Computed values

CsAg3F6 [Cmmm] / r2SCAN / density of states within about 0.2 eV of the Fermi energy 0.402 states/eV per atom
AlB2-type CrB2 [P6/mmm], +2% biaxial strain in the (0001) plane / HSEsol / density of states within about 0.2 eV of the Fermi energy 0.176 states/eV per atom / spin polarization near EF 10.09 % / maximum spin magnetic moment on a single atom 2.408 Bohr magnetons; vs observed: unstrained CrB2 (hexagonal C32 (AlB2-type), P6/mmm): ordered moment 0.5 μB (single crystal, for Cr, neutron scattering)
GePtS2Te2 [P-3m1] / HSE06 / density of states within about 0.2 eV of the Fermi energy 0.414 states/eV per atom
Ag8Al [I4/mmm] / vdW-DF2 (remark: doubtful) / density of states within about 0.2 eV of the Fermi energy 0.334 states/eV per atom
AgCu8 [P-31m] / r2SCAN (remark: doubtful: the k-mesh, or the interpolation on it, may be too coarse) / density of states within about 0.2 eV of the Fermi energy 0.250 states/eV per atom
Mo3CoNi2Si3 [P3m1], using the Nb3CoNi2Si3 cell parameters / PBEsol (remark: doubtful) / density of states within about 0.2 eV of the Fermi energy 0.683 states/eV per atom
LiMoPO [Pmma], -2.4% biaxial strain in the (100) plane / r2SCAN (remark: doubtful: the k-mesh, or the interpolation on it, may be too coarse) / density of states within about 0.2 eV of the Fermi energy 0.581 states/eV per atom
Ba2YZrO6 [C2/m] / PBEsol / density of states within about 0.2 eV of the Fermi energy 1.059 states/eV per atom
RuCoCuAl [P4mm], +4.5% shear strain between [001] and [110] / PBEsol+SOC / density of states within about 0.2 eV of the Fermi energy 1.181 states/eV per atom / maximum spin magnetic moment on a single atom 1.018 Bohr magnetons / largest absolute orbital contribution to an atom's magnetic moment 0.066 Bohr magnetons
Ba5Mg [C2/m] / r²SCAN+D3(BJ) / density of states within about 0.2 eV of the Fermi energy 1.425 states/eV per atom
D019 Ti3Sn [P63/mmc], -0.75% uniaxial strain along [0001] / v2-sregTM (remark: doubtful: the average over energy may be far from the value at the Fermi level itself, and can even change the other way) / density of states within about 0.2 eV of the Fermi energy 1.073 states/eV per atom
Zr2MoGe2 [P4/mbm], +3% equibiaxial strain in (100), other strain components zero / PBEsol (remark: doubtful: the k-mesh, or the interpolation on it, may be too coarse) / density of states within about 0.2 eV of the Fermi energy 0.333 states/eV per atom
Cd7Cu [Cmmm] / AM05 / density of states within about 0.2 eV of the Fermi energy 0.285 states/eV per atom
Fe3Zn [Fm-3m] / HSE06 / density of states within about 0.2 eV of the Fermi energy 0.248 states/eV per atom / spin polarization near EF -8.77 % / maximum spin magnetic moment on a single atom 2.981 Bohr magnetons
Ti2In [Cmcm] / PBEsol / density of states within about 0.2 eV of the Fermi energy 1.034 states/eV per atom
NiSi [C2/m] / BEEF-vdW / density of states within about 0.2 eV of the Fermi energy 0.338 states/eV per atom
Sr2Cu2SnGe3 [Amm2] / OFR2 / density of states within about 0.2 eV of the Fermi energy 0.348 states/eV per atom
Ti2MoCu [Fm-3m] / WC / density of states within about 0.2 eV of the Fermi energy 0.795 states/eV per atom / avg. Fermi velocity vF 3.614 10⁵ m/s
Ni2Pd2Sn3 [Amm2], using the Ni2Cu2Sn3 cell parameters / vdW-DF2 / density of states within about 0.2 eV of the Fermi energy 0.605 states/eV per atom
ZrTi2MoZn2 [Cmmm] / r2SCAN / density of states within about 0.2 eV of the Fermi energy 0.851 states/eV per atom
Ag8Sn [I4/mmm] / r2SCAN (remark: doubtful) / density of states within about 0.2 eV of the Fermi energy 0.224 states/eV per atom
WSe2 [P21/m] / LDA (remark: doubtful) / density of states within about 0.2 eV of the Fermi energy 0.185 states/eV per atom
PtAl [R-3m] / OFR2 / density of states within about 0.2 eV of the Fermi energy 0.263 states/eV per atom / avg. Fermi velocity vF 10.00 10⁵ m/s
YCuGa [C2/m], using the YAgGa cell parameters / r²SCAN+rVV10 / density of states within about 0.2 eV of the Fermi energy 0.467 states/eV per atom
Mn4CuC2As [P-6m2], using the Mn4AuC2As cell parameters / BEEF-vdW / density of states within about 0.2 eV of the Fermi energy 0.504 states/eV per atom / spin polarization near EF -28.37 % / maximum spin magnetic moment on a single atom 2.481 Bohr magnetons
Ir2Pt3 [R-3m] / SCAN / density of states within about 0.2 eV of the Fermi energy 1.185 states/eV per atom
AuAg2S2 [C2/m] / PBEsol / density of states within about 0.2 eV of the Fermi energy 0.149 states/eV per atom
BaSrRh2O6 [P3m1], (0001) biaxial strain, ε = +3.6% / rSCAN / density of states within about 0.2 eV of the Fermi energy 0.597 states/eV per atom
La2Ni2Au [Cmmm], -2.4% biaxial strain in the (001) plane, other dimensions held / PBEsol / density of states within about 0.2 eV of the Fermi energy 0.724 states/eV per atom / elastic strain energy 15.92 meV/atom / average in-plane normal stress (+ tensile, − compressive) -5.401 GPa
ScPtAg2 [P4/mmm] / r²SCAN+SOC / density of states within about 0.2 eV of the Fermi energy 0.591 states/eV per atom
Cu2GeSTe2 [Imm2] / r2SCAN / density of states within about 0.2 eV of the Fermi energy 0.256 states/eV per atom
ZrCoPtAl [F-43m] / BLYP / density of states within about 0.2 eV of the Fermi energy 0.758 states/eV per atom / avg. Fermi velocity vF 2.779 10⁵ m/s / spin polarization near EF -17.77 % / maximum spin magnetic moment on a single atom 1.312 Bohr magnetons